First-principles data

Calculations on vanadium monoxide (VO) (C2/m) with r²SCAN+U yield a total magnetic moment per atom of 0.0 Bohr magnetons per atom.
Calculations on the (0001) surface of KLiLu2O4 (P-3m1) with r2SCAN yield an ionization energy of 4.4 eV.
With r2SCAN, we obtain for the (001) surface of AgCl3GaHg2S (P-1) an ionization energy of 6.0 eV.
With Boltzmann equation in r²SCAN, we obtain for α-aluminum oxyhydroxide (temperature: 300) an average κ_L at 300 K (BTE, r2SCAN) of 28.97 W/mK, a r2SCAN phonon thermal conductivity κ_ph in the direction of poorest heat conduction at 300 K of 21.3 W/mK, a max-to-min anisotropy ratio of the phonon thermal conductivity at 300 K from r²SCAN BTE calculations of 2.07, a r2SCAN BTE mode-averaged phonon linewidth normalized by frequency at 300 K of 0.70 % and a r2SCAN BTE coherent share of κ_lat at 300 K of 1.00 %. Measurements on AlO(OH) (Pmn21) find a thermal conductivity of 10.9 W/(m K) (polycrystal, 295 K, time-domain thermoreflectance).
With r2SCAN, we obtain for the (10-11) surface of TaNbC2 (P63/mmc) a specific surface energy of 2.7 J m⁻².
Calculations on CdO4Sc2 (Fd-3m) with r2SCAN yield a ρ_calc of 4.86 g/cm3, a formation energy with respect to competing phases of 2 meV atom⁻¹ and a cohesive energy per atom of 6.04 eV/atom.
Calculations on Pb4PoTe3 (Pm-3m) with r²SCAN+rVV10 yield a static k value of 418.
Calculations on Cu4Si3Y (P4/mmm) with r2SCAN yield a ΔE_f of -0.4 eV/atom.
Calculations on the (10-1) surface of Na2SnS3 (C2/m) with r²SCAN+rVV10 yield a specific surface energy of 0.4 J m⁻².
Calculations on Bi2Nd (Cmcm) with r²SCAN+rVV10 (remark: 4f moments left out) yield a total magnetic moment per atom of 0.0 Bohr magnetons per atom.
With r²SCAN+rVV10, we obtain for the (102) surface of SSe8 (P2/c) a specific surface energy of 0.2 J m⁻².
Calculations on N4Nb2Ta (P4/mmm) with r²SCAN, from the optical spectrum yield a plasma frequency of the Drude term of 7.28 eV.